When NiSi (Pnma) is measured, the formation enthalpy is -89.6 kJ/mol (298 K). Calculations on NiSi (P4/nmm) with DFT-LDA yield a formation energy per atom of -0.55 eV/atom.
With DFT (PBEsol), we obtain for Mg2EuAs2 (P-3m1) (under biaxial strain of -1.5% in the (0001) plane) a volume of 22.9 A^3/atom.
Calculations on LiZrRuSb (F-43m) with SevenNet-0+D3(BJ) (machine-learned potential) yield an elastic stiffness constant C11 of 123.1 GPa, an elastic stiffness constant C12 of 137.8 GPa and an elastic stiffness constant C44 of 42.64 GPa.
Calculations on W4Se5STe2 (P1) with rVV10 (remark: doubtful: it relaxed to a cell whose proportions differ from the given one's by over 8%) yield a harmonic average of the effective mass of holes over crystal directions of 0.995 mₑ, a Voigt–Reuss–Hill shear modulus of 30.12 GPa, a Hill Young's modulus E_H of 74.76 GPa, a maximum zone-centre vibrational frequency of the computational cell of 349.3 1/cm, an excess enthalpy over a mechanical mixture of Cm W2S3Te and Cm W2Se3Te of 3.270 meV/atom and a Poisson's ratio (Voigt–Reuss–Hill average) of 0.241.
With rev-vdW-DF2, we obtain for rhombohedral MoS2 (under biaxial strain of -0.8% in the (0001) plane) a strain perpendicular to the (0001) plane of 0.498 %.
Calculations on NbRh (P4/mmm) with HISS yield a lowest q = 0 optical phonon frequency ν_opt (minus sign if imaginary) of 163.3 1/cm.
Calculations on ordered MoSe0.5Te1.5 (Pm) (uniaxially strained by +1.5% along [100]) with rVV10 (remark: without LO-TO splitting) yield an ω_max(Γ) of 291 1/cm.
With DFT (PBEsol), we obtain for InAlO3 (P63/mmc) (remark: without LO-TO splitting) an ω_max(Γ) of 760 1/cm.
With vdW-DF-cx, we obtain for ordered CdSe0.5Te0.5 (I-42d) (remark: doubtful: it includes the strain energy of another functional's geometry) a formation energy per atom of -0.43 eV/atom.
With HSE06 hybrid DFT, we obtain for half-Heusler ErPtBi (under biaxial strain of +1% in the (001) plane) a near-Fermi-level density of states (DOS, window half-width ≈ 0.2 eV) of 0.031 states/eV per atom, a DOS spin polarization near E_F of -7.32 % and a maximum site-projected spin moment of 3.022 μB.
Calculations on SrSbAs (P3m1) with DFT (PBEsol) yield a volume of 28.9 A^3/atom.
Measurements on unstrained CuAlO2 (rhombohedral delafossite, R-3m) find a highest zone-centre phonon of 767.2 cm⁻¹ (Raman spectroscopy). Calculations on 2H-CuAlO2 (P63/mmc) (under biaxial strain of +1.6% in the (10-10) plane) with rigid-ion Morse (force field) (remark: without LO-TO splitting) yield an ω_max(Γ) of 908 1/cm.
With HSE06 hybrid DFT, we obtain for InGa3PAs3 (Amm2) a theoretical smallest direct gap of 0.833 eV.
Calculations on CdZn4S4Se (R3m) with PET-MAD-S 1.6 (machine-learned potential) (remark: without LO-TO splitting) yield an ω_max(Γ) of 337 1/cm.
Calculations on BaGa (R-3m) (uniaxially strained by -3% along [11-20]) with HISS yield a theoretical bandgap energy of 0.00 eV.
Calculations on Ag2In2TeS3 (C2) with MACE-MPA-0 (machine-learned potential) (remark: without LO-TO splitting) yield an ω_max(Γ) of 286 1/cm.
With HSE06 hybrid DFT, we obtain for Mg5SSeTe3 (R3m) a theoretical bandgap energy of 2.54 eV.
Calculations on NaAgCaPbCl6 (R3) with vdW-DF3-opt1 yield a formation energy per atom of -1.69 eV/atom.
Calculations on AlB4P5 (R3m) with WC (remark: doubtful: it includes the strain energy of another functional's geometry) yield a formation energy per atom of -0.30 eV/atom.
Calculations on NbFe4 (I4/mmm) with HISS (remark: doubtful: it relaxed to a cell whose proportions differ from the given one's by over 8%) yield a net magnetic moment μ of 2.02 μB per atom.
With DFT (PBEsol), we obtain for TiHfSb (I4mm) (remark: without LO-TO splitting) an ω_max(Γ) of 211 1/cm.
With SCAN+rVV10, we obtain for TiIrSi (P-62m) a theoretical bandgap energy of 0.00 eV.
Calculations on MgCdZnSe3 (Cm) with HSE06 hybrid DFT yield an electron band mass of 0.15 mₑ.
Calculations on AuSnAs (P3m1) with PET-OMAD-S (machine-learned potential) (remark: without LO-TO splitting) yield an ω_max(Γ) of 140 1/cm.
Calculations on LaInGa (P3m1) with PET-MAD-S 1.6 (machine-learned potential) yield a Voigt–Reuss–Hill shear modulus of 34.51 GPa, a Hill Young's modulus E_H of 88.11 GPa, an elastic stiffness constant C11 of 122.5 GPa, an elastic stiffness constant C12 of 32.54 GPa, an elastic stiffness constant C13 of 52.57 GPa and an elastic stiffness constant C33 of 77.56 GPa.
Measurements on BaCu2GeS4 (P31) at ambient pressure find a volume of 21.65 Å³/atom (diffraction). With DFT (PBEsol), we obtain for BaCu2GeS4 (P3121) (under 3 GPa pressure) a volume of 20.1 A^3/atom.
Calculations on Cu2PtIn (I4/mmm) with DFT (PBEsol) (remark: without LO-TO splitting) yield an ω_max(Γ) of 210 1/cm.
Calculations on RbBeCl3 (Cmc21) with PBEsol+D3(BJ) yield an average high-frequency dielectric constant of 2.563 and an orientationally averaged refractive index in the long-wavelength limit of 1.601.
Calculations on Ti2NbSi2 (P4/mbm) with PET-OMat-S (machine-learned potential) yield a volume of 15.6 A^3/atom.
With PET-OMat-S (machine-learned potential), we obtain for W2NbVTe8 (Imm2) (remark: doubtful: it includes the strain energy of another functional's geometry) an excess enthalpy over a mechanical mixture of P-6m2 WVTe4 and P-6m2 WNbTe4 of -4.387 meV/atom.
With DFT-LDA, we obtain for NaLiMgTe2 (I-4m2) a harmonic average of the effective mass of holes over crystal directions of 0.577 mₑ.
Calculations on ordered PbS0.4Se0.6 (I4/mmm) with PET-OMAD-S (machine-learned potential) yield a bulk modulus B of 49 GPa.